Computed values

Crystal  Space group  Functional  Volume per atom [Å^3/atom]  experimental value
Ca3MgAu6Ge4  Imm2  r²SCAN  20.0  -
Sr₂ZnUS₅  Cmc2₁, #36  r²SCAN  24.2  -
AgICl₂  C2/m, #12  r2SCAN+rVV10  27.1  -
Tb₂Ni₂Sn  Immm, #71  r²SCAN  19.8  -
La₂CuGe₃  P-6m2, #187  r²SCAN  22.9  -
Ca3GaAlSi2  Imm2  r²SCAN  24.0  -
TiTaPd  P4/nmm, #129  r²SCAN  16.3  -
AlCrUO₆  P-31c, #163  r2SCAN+U  10.8  -
C₆H₁₈FeHgN₄S₅Sb₂  P-1, #2  r2SCAN+rVV10  11.6  volume 11.86 Å³/atom (296 K, diffraction)
CaAgCuF₆  P-31c, #163  r²SCAN  13.8  -
V₂Pt₉Ga  P4/mmm, #123  r²SCAN  14.8  -
Mg₃NpO₆  R-3, #148  r2SCAN+U  11.9  -